Computed values

orthorhombic Al3 La1 O12 Sr3 Ta1 in Amm2, neutral Va_O (site 6 of 7), vs. pure elements, 40 atoms/cell / DFT (PBEsol) / E_form: 0.55 eV
orthorhombic O7 Ru1 Y3 in C222₁, Rh_Ru, substitution level 1/4 / DFT (r2SCAN) (remark: not the ground state) / largest atomic spin magnetic moment: 1.765 μB
orthorhombic Al1 Au2 Ba6 in Fmmm, neutral Va_Ba (9-fold site), vs. pure elements, 27 atoms/cell / WC (remark: doubtful: it includes the strain energy of another functional's geometry) / E_form: 1.80 eV
triclinic Ga3 Nb10 Sn3 in P1, neutral Va_Nb (site 5 of 6), 32 atoms/cell / r²SCAN+SOC / D(E) averaged from about 0.4 eV below to about 0.4 eV above EF: 0.582 states/eV per atom
monoclinic Cd1 Mg1 S1 Se1(010) in Pm, film 18.7 angstroms in thickness / hybrid DFT (HSE06) / calculated E_gap: 2.83 eV
BaIrGa6 in P4/mmm, La substituting for Ba, 1 in 4 / PET-MAD-S 1.6 (machine-learned potential) / energy of substitution: -0.74 eV
rhombohedral La4 S1 Te3 in R3̄m / DFT (r2SCAN) / formation energy per atom: -1.98 eV/atom
monoclinic N12 Nb5 Ta3 in Pm / DFT (r2SCAN) (remark: doubtful: the cells may differ in a second way, such as a distortion that only some of them made, so their differences needn't come from the stated change) / D(E) averaged from about 0.4 eV below to about 0.4 eV above EF: 0.217 states/eV per atom / excess enthalpy over a mechanical mixture of Pnma Ta₂N₃ and Pnma Nb₂N₃: -7.492 meV/atom
monoclinic F8 Mg1 Y2(001) in C2/m, film 12.9 angstroms in thickness / mBEEF / electron affinity χ: 1.41 eV
monoclinic As2 Co1 Rh1(010) in P2₁/m, film 7.0 angstroms in thickness / WC (remark: doubtful) / D(E) averaged from about 0.2 eV below to about 0.2 eV above EF: 0.650 states/eV per atom
AlGaTeSe4 in I-4 / PET-OMAD-S (machine-learned potential) / K0: 24 GPa
Ga2 Pd1 Sc4 Zn1, thin film exposing the (112̄0) face, ≈9-Å-thick layer, film plane {110} in the underlying cubic frame, outermost Ga exchanged for Sn / vdW-DF3-opt1 / work function Φ: 4.29 eV
Ge7Si5 in Pm, neutral Si vacancy (site 2 of 5), 24-atom cell / hybrid DFT (HSE06) / calculated energy of the lowest unoccupied state relative to the highest occupied state: 0.000 eV
Ag9Cu in P4/m, (110) surface, 13.5 Å film / DFT (r2SCAN) / work function Φ: 4.04 eV
Ag3PS4 in Pmn21 / hybrid DFT (HSE06) / calculated width of the largest electronic gap close to EF: 2.208 eV / calculated energy of the lowest unoccupied state relative to the highest occupied state: 2.208 eV [measured: band gap = 2.43 eV (powder, diffuse reflectance)]
LaCoAs2 in P4/nmm / PET-OMat-S (machine-learned potential) / formation energy per atom: -0.86 eV/atom
triclinic Ge1 La3 Pt3 in P1̄, neutral Va_La (15-fold site), 28 atoms/cell / r²SCAN+rVV10 / D(E) averaged from about 0.4 eV below to about 0.4 eV above EF: 0.702 states/eV per atom
Zr3S in Cmcm, Br substituting for S, 1 in 6 / DFT (r2SCAN) / D(E) averaged from about 0.4 eV below to about 0.4 eV above EF: 0.660 states/eV per atom
rhombohedral Al4 Ge2 Ni1 Y1(112̄0) in R3̄m, film 10.2 angstroms in thickness / DFT (PBEsol) / work function Φ: 4.17 eV
MgTiIrGa in F-43m / hybrid DFT (HSE06) / calculated width of the largest electronic gap close to EF: 1.646 eV / calculated energy of the lowest unoccupied state relative to the highest occupied state: 1.646 eV
TaAuAl in P4/nmm, (001) surface, 8.7 Å film / hybrid DFT (HSE06) (remark: doubtful) / work function Φ: 4.44 eV
monoclinic Ba5 S6 Sr1 in C2/m / r²SCAN+D3(BJ)-ATM / volume: 31.8 Å3/atom
ramsdellite titanium dioxide in Pnma, Sb_Ti, 6.25% Sb substitution / TASK / total spin magnetic moment of the cell: 1 μB / largest atomic spin magnetic moment: 0.240 μB
monoclinic Nb1 O4 Rh1(001) in P2/c, film 12.8 angstroms in thickness / v2-sregTM / calculated E_gap: 0.41 eV
monoclinic Al6 La2 Pd7 Pt1 in Pm / DFT (r2SCAN) / calculated E_gap: 0.00 eV
tetragonal Au1 Nb2 Ru2 in P4/mbm / DFT (PBEsol) / D(E) averaged from about 0.4 eV below to about 0.4 eV above EF: 0.665 states/eV per atom
cubic Rb₃Bi(110), film 12.6 angstroms in thickness / MS-PBEl (remark: doubtful: it includes the strain energy of another functional's geometry) / surface energy: 0.15 J/m^2
tetragonal LaVO4 in I41/amd, Al substituting for V, 1 in 8 / DFT (r2SCAN) / total spin magnetic moment of the cell: 2 μB / largest atomic spin magnetic moment: 0.368 μB
orthorhombic Lu1 Mn2 Ru2 Sc1 Si4 in C222 / DFT (r2SCAN) / formation energy per atom: -0.79 eV/atom
Cd7HgS7Se in R3m, neutral Se-on-S antisite (site 6 of 7), 48-atom cell, from the pure elements / DFT (PBEsol) / E_form: 0.18 eV
La2Au3ZnGa4 in P-4m2, neutral La-on-Au antisite (4-fold site), 30-atom cell, from the pure elements / hybrid DFT (HSE06) (remark: doubtful: it includes the strain energy of another functional's geometry) / E_form: 2.11 eV
hexagonal rhodium monoboride(101̄0), film 11.6 angstroms in thickness / DFT (r2SCAN) / D(E) averaged from about 0.2 eV below to about 0.2 eV above EF: 0.186 states/eV per atom